Computed values

[EAM (force field)] FePdPt2 (P4/mmm) (remark: not the ground state): mean atomic volume = 13.9 Å³ per atom
[r²SCAN] Be2Cd5S7 (R3m) (remark: doubtful: it includes the strain energy of another functional's geometry): formation energy = -0.79 eV/atom
[PBEsol] wurtzite AlP, under +3.38% shear between [11-20] and [0001]: strain energy = 2.614 meV per atom, σ_shear = 1.210 GPa
[PBEsol] CdCe2HgO6 (R32), +2.4% (11-20) biaxial strain: strain energy = 6.958 meV per atom, average in-plane stress (σxx + σyy)/2 (tensile > 0) = 3.227 GPa
[SevenNet-l3i5+D3(BJ) (machine-learned potential)] NaLaHf2O6 (I-42m) (remark: without LO-TO splitting): maximum zone-center phonon frequency (no LO-TO splitting) = 818 cm-1
[HSE06@PBE] MgO2Zn (P-4m2), under +1.8% shear between [100] and [001]: calculated VBM–CBM gap = 3.85 eV [experiment: Mg0.5Zn0.5O (alloy): band gap = 4.5 eV (film, metastable solid solution)]
[PBE] CoAg3 (R-3m): formation energy = 0.26 eV/atom
[PBEsol] Hf2ZrTi2N5 (I4/mmm), +0.75% biaxial strain in the (001) plane: DOS within ~0.2 eV of EF = 0.404 states/eV per atom, strain energy = 2.397 meV per atom, average in-plane stress (σxx + σyy)/2 (tensile > 0) = 4.870 GPa
[PBE] Al2BN3 (P3m1) (remark: doubtful: it includes the strain energy of another functional's geometry): formation energy = -1.03 eV/atom
[r²SCAN] CaO3Ti (P4mm): mean atomic volume = 11.7 Å³ per atom [experiment: CaO3Ti (Pnma): volume = 11.17 Å³/atom (298 K, diffraction)]
[PBEsol] C3Ge5Si8 (Cm): formation energy = 0.29 eV/atom
[PBEsol] HfMgO7Si2 (C2): mean atomic volume = 11.4 Å³ per atom